{"formula": "Cu13 Pt2", "sg": "P-1, no. 2", "xc": "SG4", "electronic density of states near the Fermi level (within about 0.4 eV) [states/eV per atom]": 0.336}
{"formula": "Ca2 Ni1", "sg": "Pnma, no. 62", "xc": "GGA-PBEsol", "electronic density of states near the Fermi level (within about 0.4 eV) [states/eV per atom]": 0.799, "G_VRH [GPa]": 14.46, "Young's modulus (Voigt–Reuss–Hill average) [GPa]": 36.68, "Poisson's ratio νH in the Hill approximation": 0.268, "longitudinal wave velocity of the polycrystalline aggregate [km s⁻¹]": 4.056, "aggregate shear-wave velocity VS [km s⁻¹]": 2.283}
{"formula": "stannite Cu2ZnSnS4", "expt.": "Cu2ZnSnS4 (I-4): Debye temperature 294 K (polycrystal, calorimetric, relaxation calorimetry)", "xc": "PET-MAD-S 1.6 (machine-learned potential)", "C44 [GPa]": 41.64, "Poisson's ratio νH in the Hill approximation": 0.324, "longitudinal wave velocity of the polycrystalline aggregate [km s⁻¹]": 4.927, "aggregate shear-wave velocity VS [km s⁻¹]": 2.515, "Debye temperature from elastic wave velocities [K]": 309.8}
{"formula": "As4 B2 In3 P1", "sg": "Imm2, no. 44", "xc": "LDA", "calculated energy gap [eV]": 0.00}
{"formula": "Cu2 Mn1 S4 Si1", "sg": "I-42m, no. 121", "xc": "BEEF-vdW", "calculated largest eigenvalue gap in the neighborhood of the Fermi level [eV]": 0.749, "calculated E_LUMO − E_HOMO [eV]": 0.749}
{"formula": "Au1 Rb1 Te3 U1(110)", "sg": "Cmcm, no. 63", "case": "4.2 Å film", "xc": "HISS", "calculated energy gap [eV]": 1.65}
{"formula": "Ga3 Nb4 V1(101)", "sg": "I4/mcm, no. 140", "case": "8.9 Å film", "xc": "BEEF-vdW", "electron work function [eV]": 4.20}
{"formula": "Hg1 P1 Sb1(11-20)", "sg": "P3m1, no. 156", "case": "9.6 Å film", "xc": "PBEsol+D3", "CBM depth below vacuum [eV]": 4.23}
{"formula": "Co1 Pd1 Sb2", "sg": "P-3m1, no. 164", "case": "neutral Co-on-Sb antisite defect, 36-atom cell", "xc": "GGA-PBEsol", "average outward displacement of the defect's nearest neighbors [Å]": -0.107, "maximum atomic displacement in the host lattice [Å]": 0.204}
{"formula": "Pb3 S1 Zr5", "sg": "P6_3/mcm, no. 193", "case": "P replacing S, 1 in 4", "xc": "PET-OMat-S (machine-learned potential)", "substitutional energy [eV]": 0.33}
{"formula": "Ti4AlN3", "sg": "P63/mmc", "case": "Cr substituting for Al, 12.5% Cr", "xc": "PBEsol+DMFT", "largest long-lived d-shell local moment in the paramagnetic state [Bohr magnetons]": 4.007, "largest instantaneous d-shell magnetic moment [Bohr magnetons]": 4.162}
{"formula": "Cs2 F6 Ga1 Na1", "sg": "R-3m, no. 166", "case": "Hg replacing Na, 1 in 4", "xc": "HSE06", "calculated largest eigenvalue gap in the neighborhood of the Fermi level [eV]": 3.239, "calculated E_LUMO − E_HOMO [eV]": 1.118, "total spin moment ms of the cell [Bohr magnetons]": 1, "max. atomic spin moment ms [Bohr magnetons]": 0.397}
{"formula": "Au2 Sn2 Sr1", "sg": "P4/nmm, no. 129", "xc": "r²SCAN", "remark": "doubtful", "electronic density of states near the Fermi level (within about 0.2 eV) [states/eV per atom]": 0.417}
{"formula": "Ir1 La6 O12", "sg": "R-3, no. 148", "xc": "HSE06", "calculated largest eigenvalue gap in the neighborhood of the Fermi level [eV]": 2.564, "calculated E_LUMO − E_HOMO [eV]": 2.232, "max. atomic spin moment ms [Bohr magnetons]": 1.503}
{"formula": "Cd1 Cl6 V2", "sg": "C2/m, no. 12", "xc": "HISS", "remark": "not the ground state", "calculated energy gap [eV]": 4.41}
{"formula": "Ga3 N6 Sc2 Y1", "sg": "C2/m, no. 12", "xc": "GGA-PBEsol", "calculated largest eigenvalue gap in the neighborhood of the Fermi level [eV]": 1.378, "calculated E_LUMO − E_HOMO [eV]": 1.378}
{"formula": "Cu2 Hf4 La1 N8 Y1", "sg": "Amm2, no. 38", "xc": "GGA-PBEsol", "G_VRH [GPa]": 127.7, "Young's modulus (Voigt–Reuss–Hill average) [GPa]": 318.9, "maximum phonon frequency at Γ (simulation cell) [cm⁻¹]": 734.5, "ΔE_mix vs. Cmcm LaCuHf2N4 and Cmcm YCuHf2N4 [meV per atom]": 3.276, "Poisson's ratio νH in the Hill approximation": 0.249, "longitudinal wave velocity of the polycrystalline aggregate [km s⁻¹]": 6.138}
{"formula": "D03 Mg3Pr", "xc": "r²SCAN", "remark": "doubtful", "electronic density of states near the Fermi level (within about 0.2 eV) [states/eV per atom]": 2.241, "mean Fermi velocity ⟨vF⟩ [10⁵ m/s]": 1.267, "spin polarisation near the Fermi level [%]": 84.98}
{"formula": "Al4 Co3 Mn1(110)", "sg": "P4/mmm, no. 123", "case": "4.0 Å film", "xc": "PBEsol+SOC", "electronic density of states near the Fermi level (within about 0.2 eV) [states/eV per atom]": 1.207, "max. atomic spin moment ms [Bohr magnetons]": 2.909, "largest magnitude of the atomic orbital moment μL [Bohr magnetons]": 0.069}
{"formula": "Cu2 I4 Zn1", "sg": "I-42m, no. 121", "xc": "GGA-PBEsol", "volume [Å³ per atom]": 29.8}
{"formula": "Ag2 Sn1 Te3(010)", "sg": "Fdd2, no. 43", "case": "6.8 Å film", "xc": "r²SCAN", "remark": "doubtful", "electron work function [eV]": 5.09}
{"formula": "Cl2 K1(010)", "sg": "C2/m, no. 12", "case": "8.6 Å film", "xc": "r²SCAN", "valence band maximum below the vacuum level [eV]": 6.21}
{"formula": "Mn1 Ni2 Zn1", "sg": "Fm-3m, no. 225", "xc": "r²SCAN", "electronic density of states near the Fermi level (within about 0.2 eV) [states/eV per atom]": 0.285, "mean Fermi velocity ⟨vF⟩ [10⁵ m/s]": 7.084, "spin polarisation near the Fermi level [%]": 12.43, "max. atomic spin moment ms [Bohr magnetons]": 3.729}
{"formula": "Mg2NiCu", "sg": "Fm-3m", "case": "(110) surface, 8.7 Å film", "xc": "MACE-MPA-0 (machine-learned potential)", "surface energy γ [J m-2]": 0.99}